DFT results

Li₂CdGeSe₄ (I-42m) by MGGAC → directionally averaged hole effective mass (harmonic mean) 0.741 m_0
MoGeSi (F222) by PBEsol → mean atomic volume 14.1 Å³/atom
Ti₂MoAu (Fm-3m) by MACE-MPA-0 (machine-learned potential) → bulk modulus 191 GPa
In₃Ga₂As₄Sb (R3m) by r2SCAN → unit-cell edge length a 4.260 angstrom, length of lattice vector c 52.46 angstrom, mass density 5.470 g/cm^3, mean NN distance 2.558 angstrom, shortest In nearest-neighbour distance 2.622 angstrom, longest In bond length in the first coordination shell 2.828 angstrom
CuAl (Pmmn) by PBEsol → mean atomic volume 13.2 Å³/atom; vs lab value: CuAl (C2/m): volume = 14.03 Å³/atom (diffraction)
NiGe3Se2Te2 (Cm) by PBEsol (remark: without LO-TO splitting) → ω_max(Γ) 172 cm-1
MgRuAl (Pmmm) by HISS → computed bandgap 0.00 eV
YTlPbI₆ (P312) by r2SCAN → directionally averaged hole effective mass (harmonic mean) 2.046 m_0
RbHg₂InSe₄ (I222) by AM05 → mean atomic volume 33.2 Å³/atom
Y2PtAu (P4/mmm), on the lattice of Ca2PtAu by r2SCAN → mean NN distance 3.045 angstrom, avg. NN distance at the Y site (14 neighbors) 3.271 angstrom
CrVO4-type indium phosphate by OFR2 (remark: doubtful: it relaxed to a cell whose proportions differ from the given one's by over 8%) → formation enthalpy -2.00 eV per atom
ordered Hf₀.₂Zr₀.₈ (Immm), -1% biaxial strain in the (010) plane by r2SCAN → longest Zr bond length in the first coordination shell 3.315 angstrom, strain perpendicular to the (010) plane 0.635 %